Calculated properties

rhombohedral Al2Te6Zn3 in R3, no. 146
functional: r²SCAN+rVV10
volume: 30 Å³/atom

tetragonal BiGaPt5 in P4/mmm, no. 123
functional: r2SCAN meta-GGA
volume: 17 Å³/atom

CsTlTiO3 in Cmcm
functional: r2SCAN meta-GGA
volume: 20 Å³/atom

Th2TaNbN6 in P21/c
functional: r2SCAN meta-GGA
volume: 13 Å³/atom

trigonal C2Hf3S2Sc in P3m1, no. 156
functional: r2SCAN meta-GGA
volume: 15 Å³/atom

BaMgZn2Ga in Imm2
functional: r2SCAN meta-GGA
volume: 24 Å³/atom

YPt9Sn2 in P4/mmm
functional: r2SCAN meta-GGA
volume: 17 Å³/atom

tetragonal MgPt3Zn2 in P4/mmm, no. 123
functional: r2SCAN meta-GGA
volume: 15 Å³/atom

V3W3Al2 in R32
functional: r2SCAN meta-GGA
volume: 14 Å³/atom

SrRh2Al10 in Cmcm
functional: r2SCAN meta-GGA
volume: 17 Å³/atom

orthorhombic Ba2PtSr in Cmmm, no. 65
functional: r²SCAN+rVV10
volume: 48 Å³/atom

tetragonal Ge2Pu in I4_1/amd, no. 141
functional: r2SCAN meta-GGA
volume: 22 Å³/atom
lab value: volume 19.36 Å³/atom (diffraction)

hexagonal B7Mg2Rh12 in P-6, no. 174
functional: r2SCAN meta-GGA
volume: 12 Å³/atom

tetragonal PRh3Y in I4mm, no. 107
functional: r2SCAN meta-GGA
volume: 16 Å³/atom

tetragonal CrCsNa2S4 in I-42m, no. 121
functional: r²SCAN+rVV10
volume: 27 Å³/atom

monoclinic C6H12Br2N4NiO2 in P2_1/c, no. 14
functional: r²SCAN+rVV10
volume: 11 Å³/atom
lab value: volume 11.40 Å³/atom (223 K, diffraction)